First-principles data

* WMoTe4 [Pm], neutral Va_{W} (site 1 of 2), 24-atom supercell, referenced to the pure elements: r2SCAN (remark: doubtful: it includes the strain energy of another functional's geometry) formation energy 1.77 eV
* BN [Fmm2], freestanding sheet, layer count 1: rev-vdW-DF2 ionization energy 5.97 eV
* YNi2B2C [I4/mmm]: rev-vdW-DF2 density of states within about 0.2 eV of the Fermi energy 0.474 states/eV per atom
* rhombohedral LaAlO3 [R-3c]: PBEsol V/N 10.8 A^3/atom [lab value: volume 10.85 Å³/atom (diffraction)]
* MoPt, (100)-oriented slab, approximately 11 Å in thickness, {0001}-oriented with respect to the parent hexagonal axes: PBE calculated bandgap energy 0.00 eV
* PtTe [R-3m], neutral Va_{Te}, Pt-rich limit, 28-atom supercell: r2SCAN+rVV10 (remark: doubtful: it includes the strain energy of another functional's geometry) formation energy 1.72 eV
* Sr2CuO3 [Immm]: PBEsol cell length a 3.484 angstrom, b 3.915 angstrom, unit cell dimension c 12.48 angstrom, mass per unit volume 5.594 g/cc, mean distance to the closest neighbouring atom 2.117 angstrom, shortest interatomic distance 1.931 angstrom [lab value: a = 12.72, b = 3.904, c = 3.496 Å (orthorhombic chain cuprate, powder X-ray diffraction, on the paper's own axes)]
* TiMo [Cmmm], (100)-oriented surface, 4.8 Å thin film: LDA density of states within about 0.2 eV of the Fermi energy 1.284 states/eV per atom
* rock-salt PbSe [Fm-3m]: PBE compression modulus 47 GPa [lab value: bulk modulus 48.5 GPa]
* Co5AgPd [P2_1/m]: PBE mass per unit volume 9.511 g/cc, mean distance to the closest neighbouring atom 2.491 angstrom, cell length a 4.550 angstrom, b 2.633 angstrom, unit cell dimension c 14.92 angstrom, cell angle beta (conventional cell) 96.04 degrees
* NbSe2 [P6_3/mmc], freestanding sheet, layer count 1: r2SCAN+D3(BJ)-ATM vacuum work function 5.71 eV [lab value: NbSe2 (P63/mmc): work function 5.9 eV]
* Hf4CN3 [R-3m], B_{N} (site 1 of 2), doped with 16.7% boron: PBEsol density of states within about 0.4 eV of the Fermi energy 0.282 states/eV per atom